{"compound": "LaRhNiZn", "space_group": "#160", "method": "r²SCAN", "cell length a [Å]": 4.308, "length of lattice vector c [Å]": 14.31, "density [g cm⁻³]": 7.923, "mean distance to the closest neighbouring atom [Å]": 2.565}
{"compound": "ordered Sn0.125Ge0.125Si0.75", "space_group": "#8", "method": "GFN1-xTB (tight binding)", "max. Γ phonon freq. (computed cell) [cm-1]": 472.2, "ΔE_mix vs. C2/m SnSi3 and C2/m GeSi3 [meV atom⁻¹]": -35.36}
{"compound": "ordered In0.5Ga0.5Bi", "space_group": "#122", "method": "r²SCAN", "remark": "without LO-TO splitting", "maximum zone-center phonon frequency (no LO-TO splitting) [cm-1]": 179}
{"compound": "As2Te2Se", "space_group": "#11", "method": "HSE", "calculated energy gap [eV]": 0.00, "experiment": "As2Te2Se (amorphous): optical gap 0.83 eV (298 K, glass; edge at 15% transmission, 0.178 cm thick (absorption about 8 cm-1), optical transmission)"}
{"compound": "PdSn2", "space_group": "#225", "method": "vdW-DF2", "frequency of the lowest Γ-point optical mode (negative values denote imaginary frequencies) [cm-1]": 92.85}
{"compound": "ordered Mg0.6Zn0.4O", "space_group": "#12", "system": "-0.75% isotropic strain within the (010) plane", "method": "rigid-ion Morse (force field)", "average volume per atom [A^3/atom]": 9.2}
{"compound": "Au2AgGa", "space_group": "#166", "method": "MACE-MPA-0 (machine-learned potential)", "Voigt–Reuss–Hill shear modulus [GPa]": 11.47, "Hill-averaged Young's modulus [GPa]": 32.96, "C11 [GPa]": 87.77, "C12 [GPa]": 75.66, "C13 [GPa]": 89.23, "C33 [GPa]": 144.9}
{"compound": "Cs2TeS2", "space_group": "#36", "method": "HSE", "average volume per atom [A^3/atom]": 38.0}
{"compound": "Nb2Co", "space_group": "#140", "method": "vdW-DF3-opt2", "average volume per atom [A^3/atom]": 15.3}
{"compound": "Hf2SnVSe8", "space_group": "#156", "method": "r2SCAN+rVV10", "density [g cm⁻³]": 6.583, "mean distance to the closest neighbouring atom [Å]": 2.642, "cell length a [Å]": 3.718, "length of lattice vector c [Å]": 24.40, "⟨d⟩ from the V site to its 6 NNs [Å]": 2.560}
{"compound": "Ti2Ni2Cu2InAl", "space_group": "P-4m2", "method": "rVV10", "density of states within about 0.2 eV of the Fermi energy [states/eV per atom]": 0.553}
{"compound": "MoHfTaC3", "space_group": "#44", "method": "r²SCAN", "density of states within about 0.2 eV of the Fermi energy [states/eV per atom]": 0.374, "direction-averaged Drude plasma frequency [eV]": 5.536, "orientation-averaged ρλ product [10⁻¹⁶ Ω m²]": 9.796}
{"compound": "Ti2CuGe", "space_group": "P4/mmm", "method": "optB88-vdW", "density of states within about 0.2 eV of the Fermi energy [states/eV per atom]": 1.009, "mean carrier speed at the Fermi energy [10⁵ m/s]": 2.553}
{"compound": "LiSr2AuO4", "space_group": "#123", "method": "PET-OMat-S+D3(BJ) (machine-learned potential)", "average volume per atom [A^3/atom]": 13.9}
{"compound": "LuZn3InO6", "space_group": "#160", "method": "SevenNet-l3i5+D3(BJ) (machine-learned potential)", "bulk modulus K [GPa]": 137}
{"compound": "Zr4InB2Se", "space_group": "#187", "method": "HSE", "density of states within about 0.2 eV of the Fermi energy [states/eV per atom]": 0.366}
{"compound": "AlSnTe3", "space_group": "#162", "system": "-2% isotropic strain within the (0001) plane", "method": "r2SCAN+rVV10", "E_strain [meV atom⁻¹]": 9.415, "mean in-plane stress (negative in compression) [GPa]": -2.430}
{"compound": "Zr2MnZn3", "space_group": "#166", "method": "GGA-PBEsol", "bulk modulus K [GPa]": 118}
{"compound": "monoclinic silicon arsenide", "system": "3 GPa", "method": "r2SCAN+D3(BJ)", "cell length a [Å]": 15.26, "unit-cell parameter b [Å]": 3.642, "length of lattice vector c [Å]": 9.229, "density [g cm⁻³]": 4.114, "mean distance to the closest neighbouring atom [Å]": 2.334, "minimum first-shell distance around As [Å]": 2.352, "experiment": "SiAs (C2/m): b = 3.668, c = 9.529 Å (X-ray diffraction, on the paper's own axes); SiAs (C2/m) at ambient pressure: density 3.76 g/cm³"}
{"compound": "ZnNiP", "space_group": "#139", "method": "PET-OMat-S (machine-learned potential)", "bulk modulus K [GPa]": 124}
{"compound": "ZrTa3Si2Ge2Te4", "space_group": "#42", "method": "HSE06+D3(BJ)", "formation enthalpy [eV/atom]": -0.56}
{"compound": "cesium tetrafluoroaluminate", "space_group": "#123", "method": "GGA-PBEsol", "remark": "without LO-TO splitting", "maximum zone-center phonon frequency (no LO-TO splitting) [cm-1]": 676}
{"compound": "Cd5SSe4", "space_group": "R3m", "method": "SevenNet-l3i5+D3(BJ) (machine-learned potential)", "C44 [GPa]": 10.95, "ν_VRH": 0.385, "longitudinal sound velocity v_l (polycrystalline) [km/s]": 3.542, "polycrystalline shear wave velocity [km/s]": 1.532, "θ_D from the mean sound velocity [K]": 169.7}
{"compound": "CaNiGa2", "space_group": "#63", "system": "at the lattice parameters of CaZnGa2", "method": "GGA-PBEsol", "resistivity ρ at 300 K [μΩ cm]": 28.4}
{"compound": "ordered Ta5Si0.5Ge0.5", "space_group": "#12", "method": "MS1", "remark": "doubtful: it includes the strain energy of another functional's geometry", "formation enthalpy [eV/atom]": -0.10}
{"compound": "MgAgCl3", "space_group": "#162", "method": "LDA", "average volume per atom [A^3/atom]": 21.0}
{"compound": "Ru2Ir3Ag", "space_group": "#123", "method": "GGA-PBEsol", "calculated energy gap [eV]": 0.00}
{"compound": "CsSbTe2", "space_group": "#160", "method": "GGA-PBEsol", "remark": "doubtful", "harmonic mean of the directional hole effective masses [m₀]": 1.365}
{"compound": "SrZnInGe2", "space_group": "#44", "method": "HSE", "density of states within about 0.2 eV of the Fermi energy [states/eV per atom]": 0.242}
{"compound": "Pd3Cd", "space_group": "#166", "method": "optPBE-vdW", "density of states within about 0.4 eV of the Fermi energy [states/eV per atom]": 0.902}
{"compound": "TiCu4Al3", "space_group": "#139", "method": "MACE-MPA-0 (machine-learned potential)", "frequency of the lowest Γ-point optical mode (negative values denote imaginary frequencies) [cm-1]": 107.2}
{"compound": "V6Sn2O", "space_group": "#225", "method": "PET-OMat-S (machine-learned potential)", "remark": "without LO-TO splitting", "maximum zone-center phonon frequency (no LO-TO splitting) [cm-1]": 424}